r2SCAN run on Ag2MnCr2S6 (C2/m) finished: me* = 0.72 mₑ
HSE06 run on MgScHf, (100) film, about 8 Å thick, with Zn for the outermost Mg finished: computed band gap = 0.0 eV
PBEsol run on AgGaTe2 (P21/c), (100) surface, 7.6 Å film finished: IP = 5.0 eV
r2SCAN run on Ca2Cr3O8 (C2/m), (110) surface, 5.1 Å film finished: vacuum work function = 5.1 eV
PBEsol run on CuBS2 (P21) finished: mean atomic volume = 15 Å3/atom
HISS run on kotulskite (PdTe) finished: near-Fermi-level density of states (DOS, window half-width ≈ 0.4 eV) = 0.392 states/eV per atom
PBEsol run on half-Heusler YPdBi (F-43m), neutral Y-on-Bi antisite, 24-atom cell, from the pure elements finished: formation enthalpy = 2.8 eV
PBEsol run on Ti4NiAl7 (Immm), (001) surface, 18.0 Å film finished: near-Fermi-level density of states (DOS, window half-width ≈ 0.2 eV) = 0.658 states/eV per atom
SCAN+rVV10 run on MgZn5S5Te (P3m1, #156) finished: computed largest Eg near the Fermi energy = 0.676 eV, computed highest occupied to lowest unoccupied eigenvalue gap = 0.676 eV
r2SCAN run on ZrTaC, slab cut parallel to the (110) plane, ≈9-Å-thick layer, indices in the ordered crystal's lattice basis finished: vacuum work function = 2.9 eV
r2SCAN run on Rh4PdAl5 (P4/mmm, #123) finished: near-Fermi-level density of states (DOS, window half-width ≈ 0.4 eV) = 0.285 states/eV per atom
GAM run on Y4IrTe3 (Cmmm, #65), Lu(Y) (next to 2 Ir and 4 Te), 1/16 substitution finished: near-Fermi-level density of states (DOS, window half-width ≈ 0.4 eV) = 0.590 states/eV per atom
r2SCAN run on HfTi5CuTe2 (Amm2) finished: mean atomic volume = 18 Å3/atom
PET-OMat-S (machine-learned potential) run on GaAl3N4 (P-1), neutral Al vacancy (site 2 of 3), 32-atom cell, from the pure elements finished: formation enthalpy = 7.2 eV
PBEsol run on Mg2TiO4 (Pbam, #55), Bi(Ti), 1/4 substitution (remark: doubtful) finished: total magnetic moment per cell = 0.500 μ_B, maximum site-projected spin moment = 0.077 μ_B
MS0 run on WMo2Se3Te3 (Cm, #8), nanosheet, layer count 1 (remark: doubtful) finished: IP = 5.0 eV
r2SCAN+D3(BJ)-ATM run on Zr2O (Pnnm) finished: E_f = -2.0 eV/atom
CAM-B3LYP run on Al5InP2As3Sb (Pmm2, #25) finished: computed band gap = 4.1 eV
HSE06 run on ordered Sc0.4Ga0.2Al0.4N (Imm2, #44), Al(Sc)^{0} (site 1 of 2), supercell of 50 atoms finished: average nearest-neighbor outward relaxation at the defect site = -0.149 Å, maximum change in position of a host atom = 0.153 Å
r2SCAN run on Sr2Ag3AlSn4 (P-4m2, #115) finished: mean atomic volume = 25 Å3/atom
AM05 run on Ni4AuZn3 (Pmma) finished: near-Fermi-level density of states (DOS, window half-width ≈ 0.4 eV) = 0.616 states/eV per atom
MS0 run on Y4Ag (I4/m), neutral Ag interstitial, 25-atom cell finished: near-Fermi-level density of states (DOS, window half-width ≈ 0.4 eV) = 1.266 states/eV per atom
CHGNet 0.3.0 (machine-learned potential) run on double perovskite Ca2MgWO6 finished: mean atomic volume = 12 Å3/atom; vs measured: volume 11.60 Å³/atom (293 K, diffraction)
HSE06 run on Pt5NiGeSi2 (C2), neutral Pt-on-Ge antisite, 36-atom cell finished: near-Fermi-level density of states (DOS, window half-width ≈ 0.4 eV) = 0.266 states/eV per atom
optB86b-vdW run on ε-CoSi, Mo(Co), 1/16 substitution (remark: doubtful: it includes the strain energy of another functional's geometry) finished: energy of substitution = 1.9 eV
r2SCAN run on V4C3 (R-3m), (10-11) surface, 10.0 Å film finished: γ_surf = 3.6 J m⁻²
r2SCAN run on ZrPtSi2 (Cmcm, #63), (001) face, 5.9 Å slab finished: avg. NN distance rNN = 2.460 Å, extent of the slab's atomic coordinates along the surface normal = 4.101 Å, shortest interatomic contact = 2.338 Å
r2SCAN run on TlBi2Cl7 (P-1, #2), v(Cl)^{0} (site 5 of 7), vs. pure elements, 40 atoms/cell (remark: doubtful: it includes the strain energy of another functional's geometry) finished: formation enthalpy = 2.9 eV
HSE06 run on Nb5Sn (C2/m, #12), Al(Sn), 1/4 substitution finished: near-Fermi-level density of states (DOS, window half-width ≈ 0.4 eV) = 0.653 states/eV per atom
HSE06 run on Sr2CeO4 (Pbam, #55), Na(Sr), 1/8 substitution finished: total magnetic moment per cell = 0.993 μ_B
PBEsol run on CoCu (P4/nmm), (100) surface, 5.4 Å film finished: net spin moment = 0.8 Bohr magnetons per atom
PET-OMAD-S (machine-learned potential) run on Au3ZnSn3 (R-3) finished: mean atomic volume = 22 Å3/atom